First-principles data

Formula & Symmetry & Method & Result & experimental value \\
\hline
PbFe2O4 & R-3 & r²SCAN+U & density 5.11 g/cm³; energy above competing phases 107 meV/atom & - \\
chalcopyrite GaInP$_2$ & - & r²SCAN & magnetic moment 0.00 μB/atom & - \\
monoclinic MoO$_4$Ta & P2$_1$/c & r²SCAN+U & volume 12.0 Å³/atom & - \\
trigonal H$_9$Na$_2$Pd$_3$ & P$\bar{3}$m1 & r²SCAN & magnetic moment 0.00 μB/atom & - \\
rhombohedral BrH$_6$PSi & R3 & r²SCAN+D4 & magnetic moment 0.00 μB/atom & - \\
monoclinic Cl$_2$CuK & C2/m & r²SCAN+rVV10 & magnetic moment 0.00 μB/atom & - \\
hessite (silver telluride) & - & HSE06 & calculated band gap 0.00 eV & band gap 0.02 eV \\
KCuSe & P63/mmc & r²SCAN & density 4.18 g/cm³; energy above competing phases 8 meV/atom; cohesive energy 3.23 eV/atom & - \\
monoclinic CaHfLu$_2$O$_6$ & P2$_1$ & r²SCAN & volume 12.9 Å³/atom & - \\
trigonal Fe$_3$GaHfSc & P$\bar{3}$m1 & r²SCAN & density 8.55 g/cm³; energy above competing phases 31 meV/atom; cohesive energy 4.86 eV/atom; states at Fermi level 0.39 per eV per atom & - \\
α-chromium oxyhydroxide & R3m & PBE+U & density 3.91 g/cm³ & CrO(OH) (bracewellite, Pnma): density 4.286 g/cm³ (X-ray density) \\
orthorhombic lanthanum nitride & Pnma & r²SCAN+rVV10 & volume 18.5 Å³/atom & LaN (Fm-3m): volume 18.50 Å³/atom (diffraction) \\
tetragonal MnO$_6$Sn$_2$ & P4$_2$/mnm & r²SCAN & calculated least direct gap 1.71 eV & - \\
MgAgSb & F-43m & r²SCAN & formation energy -0.09 eV/atom & - \\
orthorhombic I$_2$TeTh & Pnma & HSE06 & calculated least direct gap 1.65 eV & - \\
monoclinic Br$_2$CsFSn & Cm & HSE06 & magnetic moment 0.00 μB/atom & - \\